Compound; Symmetry; System; Theory; Result; measured
AlBNP; No. 156; -; DFT (PBE); "a-axis length 3.173 Å; cell length c 5.331 Å; mass density 2.957 g/cm³; mean nearest-neighbor separation 1.777 Å; mean separation ⟨d⟩ between aluminum and its 3 closest neighbors 1.916 Å"; -
CdSn3SeTe3; No. 47; -; DFT (PBEsol); volume per atom 29 Å^3/atom; -
LiCdPO4; C2; Tl substituting for Cd, under +1.6% of biaxial strain in the (110) plane, 1 in 5; DFT (PBE); "total spin magnetic moment of the cell 1 μ_B; largest on-site spin moment 0.294 μ_B"; -
LaSi2TaO8; No. 119; (100) slab, 10.3 Å thick film; HSE06@PBE; calculated energy band gap 4.9 eV; -
orthorhombic distrontium germanide; No. 62; (110) slab, 4.4 Å thick film; DFT (PBE); surface energy σ 0.5 J/m2; -
costibite (cobalt antimony sulfide); -; -; DFT (PBEsol); "a-axis length 3.580 Å; lattice parameter b 4.788 Å; cell length c 5.755 Å"; a = 3.608, b = 4.873, c = 5.852 Å (diffraction, on the paper's own axes)
YB2C2; P4/mbm; -; DFT (r2SCAN); near-Fermi-level density of states (DOS, window half-width ≈ 0.4 eV) 0.167 states/eV per atom; -
Ge2Sb2Se5; No. 164; isolated sheet, N = 2 layers; HSE06@PBE; ionization energy 5.1 eV; -
AlIn2Cu3O6; No. 12; (100) slab, 10.1 Å thick film; DFT (PBEsol); "mean nearest-neighbor separation 1.878 Å; slab thickness between the outermost nuclei 8.523 Å; minimum interatomic distance 1.784 Å"; -
SnPbSTe; No. 160; (11-20) slab, 8.8 Å thick film; HSE06@PBE; ionization energy 4.9 eV; -
TlPd5As; No. 123; -; DFT (PBEsol); near-Fermi-level density of states (DOS, window half-width ≈ 0.4 eV) 0.223 states/eV per atom; -
indium(III) phosphide; -; film, in (110) orientation,, ~10 Å thick; DFT (PBEsol); electron affinity χ 4.2 eV; -